Calculated properties

BiSI (#216) by HSE => calculated lowest direct bandgap 2.79 eV; vs experiment: BiSI (Pnma): smallest direct gap 1.63 eV (room-temperature photoluminescence peak)
PON (#155) by GGA-PBE => crystallographic density D_x 2.27 g/cm³, crystal binding energy relative to isolated atoms 5.03 eV atom⁻¹